Computed values

| Formula | Symmetry | System | expt. | Method | Result |
|---|---|---|---|---|---|
| Co$_{3}$S$_{4}$ (tricobalt tetrasulfide) | #141 | point defect $\mathrm{Fe_{Co}}$ (6-fold site), 1 of 12 replaced | - | r2SCAN | lattice parameter along the a axis 6.701 Å; unit cell dimension c 9.463 Å; mean dopant–neighbour distance over the 6 closest atoms 2.303 Å; ΔV$_{atom}$/V$_{atom}$ 7.325 % |
| B2 CdSr | - | point defect $\mathrm{In_{Cd}}$, x_In = 6.25% | - | PBEsol | lattice parameter along the a axis 3.977 Å; mean dopant–neighbour distance over the 8 closest atoms 3.448 Å; ΔV$_{atom}$/V$_{atom}$ -0.140 % |
| WC-type tungsten mononitride | - | - | a = 2.899, c = 2.832 Å (MoC type, hexagonal) | PBEsol | lattice parameter along the a axis 2.840 Å; unit cell dimension c 2.884 Å |
| rutile TiO2 | P42/mnm | - | a = 4.593 Å (rutile), density = 4.2 g/cm³ (rutile, specific gravity) | LDA | lattice parameter along the a axis 4.553 Å; unit cell dimension c 2.921 Å; ρ$_{calc}$ 4.380 g/cm^3; mean nearest-neighbour (NN) spacing 1.930 Å; separation of the closest pair of atoms 1.930 Å |